Ca5Au2 (C2/c): calculated and measured properties

Volume: calculated: r2SCAN+rVV10 31.17 Å³/atom; PET-MAD-S 1.6 (machine-learned potential) 31.63 Å³/atom; DFT (PBEsol) 30.64 Å³/atom; r2SCAN+D3(BJ)-ATM 31.08 Å³/atom; PET-OMAD-S (machine-learned potential) 30.48 Å³/atom; r2SCAN meta-GGA 31.7 Å³/atom; MACE-MPA-0 (machine-learned potential) 31.93 Å³/atom | expt.: 31.50 Å³/atom (diffraction)